{"compound": "Mg2HfTiO6", "space_group": "R3, No. 146", "method": "DFT-PBEsol", "remark": "doubtful", "CBM effective mass [m₀]": 4.29}
{"compound": "PtSeTe", "space_group": "P-3m1, No. 164", "system": "sheet, 1-layer", "method": "DFT (r2SCAN)", "E_vac − E_VBM [eV]": 5.1}
{"compound": "CsFe2Sb2", "space_group": "I4/mmm", "method": "HISS", "remark": "doubtful: the cells may differ in a second way, such as a distortion that only some of them made, so their differences needn't come from the stated change", "magnetic moment per atom [μ_B/atom]": 1.1}
{"compound": "ZrPd6Si4", "space_group": "P-6m2, No. 187", "system": "point defect Ni_Pd (4-fold site), 1 in every 18 substituted", "method": "DFT (r2SCAN)", "lattice constant a [angstrom]": 7.088, "unit cell dimension c [angstrom]": 3.730, "mean dopant–neighbour distance over the 4 closest atoms [angstrom]": 2.352, "change in average atomic volume [%]": -0.984}
{"compound": "NiZnAs", "space_group": "P4/nmm", "system": "(001) surface, 11.0 Å film", "method": "hybrid DFT (HSE06)", "D(E) averaged from about 0.2 eV below to about 0.2 eV above EF [states/eV per atom]": 0.422}
{"compound": "BaCaSrFeO6", "space_group": "I-4", "method": "MS-PBEl", "remark": "doubtful: it includes the strain energy of another functional's geometry", "ΔH_mix relative to Ba2SrFeO6 (I4/m) and Ca2SrFeO6 (I4/m) [meV per atom]": 22.97}
{"compound": "Mg2HgZnSe4", "space_group": "I-42m, No. 121", "method": "PET-OMat-S (machine-learned potential)", "E_f [eV atom⁻¹]": -0.8}
{"compound": "CoPdSi4", "space_group": "R-3m, No. 166", "system": "point defect V_Co^{0}, 24-atom supercell, elemental reference states", "method": "DFT (r2SCAN)", "energy of formation [eV]": 2.9}
{"compound": "ZrMnRh2", "space_group": "Fm-3m, No. 225", "system": "point defect Mn_Rh^{0}, 32 atoms/cell", "method": "DFT (r2SCAN)", "average displacement of first-nearest-neighbor atoms away from the defect site [angstrom]": 0.028, "maximum change in position of a host atom [angstrom]": 0.038}
{"compound": "BaAlSiF", "space_group": "P4/nmm, No. 129", "system": "(101) facet, 11.5 Å thick", "method": "PET-MAD-S 1.6 (machine-learned potential)", "surface energy σ [J m⁻²]": 0.7}
{"compound": "Rh2InSn", "system": "(100) film, thickness ≈ 9 Å, indexed as {110} in the underlying cubic cell", "method": "DFT (r2SCAN)", "D(E) averaged from about 0.2 eV below to about 0.2 eV above EF [states/eV per atom]": 0.533}
{"compound": "LiCuZnHfS4", "space_group": "P222, No. 16", "method": "DFT (r2SCAN)", "volume per atom [A^3/atom]": 20}
{"compound": "Y2PtCu4Ga3", "space_group": "P-4m2, No. 115", "system": "point defect Ga_Y^{0}, 30 atoms/cell", "method": "r2SCAN+SOC", "D(E) averaged from about 0.4 eV below to about 0.4 eV above EF [states/eV per atom]": 0.451}
{"compound": "enargite-type Cu3SbS4", "system": "point defect Bi_Sb, 1 in every 4 substituted", "method": "DFT (r2SCAN)", "lattice constant a [angstrom]": 7.546, "length of lattice vector b [angstrom]": 6.546, "unit cell dimension c [angstrom]": 6.307, "mean dopant–neighbour distance over the 4 closest atoms [angstrom]": 2.705, "change in average atomic volume [%]": 0.624}
{"compound": "Ba2LaCu5S6", "space_group": "C2/m", "system": "Sb substituting for S (3-fold site), 1 in 12", "method": "r2SCAN+D3(BJ)", "energy of substitution [eV]": 2.5}
{"compound": "SnPtS2Te2", "space_group": "Pm", "system": "neutral Sn-on-S antisite (next to 1 Pt and 2 Sn), 24-atom cell, from the pure elements", "method": "HSE06+D3(BJ)", "remark": "doubtful: it includes the strain energy of another functional's geometry", "energy of formation [eV]": 1.1}
{"compound": "lithium niobate-type zinc metagermanate", "method": "SevenNet-l3i5+D3(BJ) (machine-learned potential)", "volume per atom [A^3/atom]": 10}
{"compound": "B4 magnesium sulfide", "method": "HSEsol", "calculated band gap [eV]": 4.4}
{"compound": "Sc3S2", "space_group": "R-3m, No. 166", "method": "MACE-MPA-0 (machine-learned potential)", "lowest zone-centre optic mode frequency (negative when imaginary) [cm⁻¹]": 121.9}
{"compound": "Ti6Ge2Si", "space_group": "P31m, No. 157", "system": "point defect V_Si^{0}, 54-atom supercell, elemental reference states", "method": "MS-B86bl", "remark": "doubtful: it includes the strain energy of another functional's geometry", "energy of formation [eV]": 2.7}
{"compound": "BaMo3Se3", "space_group": "P63/m", "method": "DFT (r2SCAN)", "D(E) averaged from about 0.4 eV below to about 0.4 eV above EF [states/eV per atom]": 0.481}
{"compound": "PtSnS4", "space_group": "C2/m", "method": "r2SCAN+D3(BJ)", "ρ_calc [g/cc]": 5.878, "⟨dNN⟩ [angstrom]": 2.420, "mean separation ⟨d⟩ between platinum and its 6 closest neighbors [angstrom]": 2.396}
{"compound": "Ba3Mn2S6", "space_group": "Fmmm, No. 69", "system": "point defect K_Ba (8-fold site), 1 in every 9 substituted", "method": "DFT-PBEsol", "lattice constant a [angstrom]": 6.497, "length of lattice vector b [angstrom]": 6.491, "unit cell dimension c [angstrom]": 25.01, "mean dopant–neighbour distance over the 8 closest atoms [angstrom]": 3.171, "change in average atomic volume [%]": -0.556}
{"compound": "SnS (tin monosulfide)", "space_group": "P4/nmm, No. 129", "system": "(001) facet, 23.0 Å thick", "method": "hybrid DFT (HSE06)", "calculated band gap [eV]": 1.0, "experiment": "bulk SnS (alpha-SnS, orthorhombic Pnma): band gap 1.05 eV"}